* Sn₃Si₆C in Imm2, +3% biaxial strain parallel to (001): PET-OMat-S (machine-learned potential) (remark: without LO-TO splitting) top zone-centre optical mode 443 cm⁻¹
* PtNi in Pm3̄m: r²SCAN (remark: without LO-TO splitting) top zone-centre optical mode 214 cm⁻¹
* PbTlRh₂Ca in I4mm, under 5 GPa pressure: r²SCAN (remark: without LO-TO splitting) top zone-centre optical mode 209 cm⁻¹
* 2H-niobium disulphide, +1% [112̄0] uniaxial strain: HSE06+D3(BJ) (remark: without LO-TO splitting) top zone-centre optical mode 437 cm⁻¹ [experimental value: unstrained NbS2 (3-layer polytype, R3m): highest zone-centre phonon 450 cm⁻¹ (Raman spectroscopy)]